Q: What does r²SCAN give for V3PtS3Se5 [P3m1, #156] (in the Sn3PtS3Se5 lattice)?
A: The density of states within about 0.4 eV of the Fermi level is 0.655 states/eV per atom, the spin polarisation near the Fermi level is 76.90 % and the largest spin moment on one atom is 1.605 μB.

Task: estimate the r²SCAN result for Hf6Nb2MoIn3 intermetallic [Cmmm, #65].
Answer: density of states within about 0.4 eV of the Fermi level 0.747 states/eV per atom, shear modulus (Hill average) 57.73 GPa, Young's modulus (Hill average) 149.4 GPa, Poisson's ratio (Hill average) 0.294, longitudinal speed of sound in a polycrystal 4.163 km/s and transverse speed of sound in a polycrystal 2.249 km/s

Q: What does r²SCAN give for RbAu2PTe4 [I222]?
A: The energy of formation is -0.27 eV per atom.

Q: What does AM05 give for TiNi3 [Fmmm]?
A: The density of states within about 0.4 eV of the Fermi level is 0.990 states/eV per atom.

Q: What does r²SCAN give for Ba4SiP [P4/mmm, #123]?
A: The energy of formation is -0.73 eV per atom.

Task: estimate the rSCAN result for NbRuNiAl intermetallic [I-4m2, #119] (under an applied pressure of 6 GPa).
Answer: density of states within about 0.2 eV of the Fermi level 0.577 states/eV per atom and mean Fermi velocity 2.467 10⁵ m/s

Q: What does GGA-PBEsol give for lutetium ruthenium boride (LuRu3B2) [P6/mmm, #191]?
A: The volume is 12.7 Å³ per atom.
Experiment gives it a volume of 12.88 Å³/atom (diffraction).

Task: estimate the GGA-PBEsol result for CaZnGa2Al intermetallic [I-4m2, #119] ((001)-plane biaxial strain: +1.5%).
Answer: density of states within about 0.2 eV of the Fermi level 0.223 states/eV per atom, energy relative to the unstrained cell 3.373 meV/atom and mean in-plane stress, positive in tension 1.914 GPa